DFT results

formula, space group, case, theory, remark, result, experimental value
ordered InP0.25As0.5Sb0.25, Pm, "+1.5% biaxial strain in (001), no Poisson relaxation", PBEsol, -, E(ε) − E(0) 4.924 meV atom⁻¹; mean in-plane stress σ_∥ (positive = tensile) 1.781 GPa, -
ordered W0.5Mo0.5SSe, Pm, [100] axis strained uniaxially by +3%, GFN1-xTB (tight binding), -, E(ε) − E(0) 7.419 meV atom⁻¹; uniaxial stress (tension positive) 4.271 GPa, -
NiPtSi, F-43m, -, MACE-MPA-0 (machine-learned potential), -, enthalpy of formation -0.19 eV per atom, -
clinoenstatite (MgSiO3), P21/c, "+1.6% biaxial strain in the (010) plane, other dimensions held", SevenNet-l3i5 (machine-learned potential), -, E(ε) − E(0) 4.017 meV atom⁻¹; mean in-plane stress σ_∥ (positive = tensile) 3.521 GPa, -
ordered BaZr0.5Hf0.5O3, P4/mmm, -, HSE06@PBE, -, calculated bandgap 5.13 eV, -
B1 zinc monoxide, -, -, PBE, -, atomic volume 10.0 Å³/atom, "ZnO (P63mc): volume 11.90 Å³/atom (293 K, diffraction)"
GeSi3, R3m, -1.5% biaxial strain in the (0001) plane, GFN1-xTB (tight binding), without LO-TO splitting, ω_max(Γ) 465 cm^-1, "Si0.75Ge0.25 (diamond-type random alloy, Fd-3m): highest zone-centre phonon 502 cm⁻¹ (film, 300 K, Raman scattering)"
RuTiBa2O6, P4/mmm, -, r2SCAN, -, average DOS within approximately ±0.2 eV of the Fermi level 0.144 states/eV per atom; near-E_F spin polarization -83.59 %, -
Ca3Ce3Sn2, Pmmm, -, PET-OMat-S (machine-learned potential), -, bulk modulus K 32 GPa, -
antifluorite dipotassium monosulfide, -, -, r2SCAN, -, calculated lowest direct band-gap energy E_dir 3.250 eV, -
Co5RuTaNb, Pmm2, P = 2.5 GPa, r2SCAN, -, atomic volume 12.1 Å³/atom, -
TiCo2CaO6, R32, -, PBEsol, -, density 5.371 g/cm^3; mean nearest-neighbour distance 1.910 Å; unit-cell parameter a 5.172 Å; c 12.08 Å; average of the 3 shortest interatomic distances from the Ti site 1.922 Å, -
Ti2FeS2Se2, C2/m, P = 5 GPa, PBEsol, -, atomic volume 15.0 Å³/atom, -
ZrAlMo4N6, P-3m1, -, SevenNet-0 (machine-learned potential), -, atomic volume 10.4 Å³/atom, -
NiCoLi2O4, Imma, -, PBE+U, -, net magnetization 0.12 μ_B/atom, -
Zn7S4Se3, R3m, "R3m-ordered, unlike-pair fraction 29%", PBE, -, hole eff. mass (directional harmonic avg.) 0.360 m₀, -
TaNb6N7, P-6m2, -, PBE, -, unit-cell parameter a 2.959 Å; c 20.19 Å; density 9.075 g/cm^3; mean nearest-neighbour distance 2.234 Å, -
WReMoNbS8, Pmm2, -, r²SCAN+D3(BJ), -, unit-cell parameter a 3.237 Å; unit-cell parameter b 11.96 Å; c 5.548 Å; density 6.303 g/cm^3; mean nearest-neighbour distance 2.402 Å; shortest W nearest-neighbour distance 2.412 Å, -
delta-TaN, Fm-3m, -, PBE, -, atomic volume 10.8 Å³/atom, TaN (P6/mmm): volume 11.31 Å³/atom (diffraction)
ordered Ge0.25Sn0.75O, P4mm, lattice fixed to that of CdSn3O4, r2SCAN, -, effective mass of electrons 0.30 m₀, -
ordered W0.25Mo0.75Te2, Pmm2, "+1.6% biaxial strain in (010), no Poisson relaxation", LDA, doubtful, effective mass of electrons 0.56 m₀, -
ZnRuPBi, R3m, -, SevenNet-0 (machine-learned potential), -, atomic volume 22.0 Å³/atom, -
WNb3O8, Immm, P = 5 GPa, PBEsol, -, average DOS within approximately ±0.4 eV of the Fermi level 0.447 states/eV per atom, -
ordered InP0.5Sb0.5, P3m1, [0001] axis strained uniaxially by +1.5%, LDA, without LO-TO splitting, ω_max(Γ) 296 cm^-1, -
ZrSi5N8, I-4, lattice fixed to that of GeSi5N8, PBE, -, calculated bandgap 3.50 eV, -
BiHg2, Fd-3m, -, PET-OMat-S (machine-learned potential), without LO-TO splitting, ω_max(Γ) 129 cm^-1, -
RbLaTa2O7, P4/mmm, +3% biaxial strain in the (110) plane, LAK, -, calculated lowest direct band-gap energy E_dir 3.210 eV, -
yttrium orthotantalate, P-4m2, P = 4 GPa, GW (G0W0 from PBE), -, calculated lowest direct band-gap energy E_dir 4.255 eV, "YTaO4 (C2/c) at ambient pressure: optical gap 5.0 eV (single crystal, absorption edge from Tauc plots of polarized transmittance)"
ordered In0.5Al0.25Ga0.25As0.75Sb0.25, Amm2, "Amm2-ordered, unlike-pair fraction 50%", PBEsol, -, density 5.203 g/cm^3; mean nearest-neighbour distance 2.544 Å; unit-cell parameter a 8.457 Å; unit-cell parameter b 8.477 Å; c 11.98 Å, -
14H-carborundum, -, -, PBEsol, -, unit-cell parameter a 3.085 Å; c 35.31 Å; density 3.204 g/cm^3; mean nearest-neighbour distance 1.889 Å; shortest Si nearest-neighbour distance 1.888 Å; longest Si–neighbour distance in the first coordination sphere 1.897 Å, "a = 3.08, c = 35.277 Å (diffraction); SiC (phase not stated): density 3.22 g/cm³ (whisker)"
Ti4CrFe2Ir, R3m, -, PBE, -, atomic volume 13.7 Å³/atom, -
Li2VSe2, Fmm2, "+2% biaxial strain in the (001) plane, other dimensions held", PET-OMat-S (machine-learned potential), -, E(ε) − E(0) 3.676 meV atom⁻¹; mean in-plane stress σ_∥ (positive = tensile) 1.398 GPa, -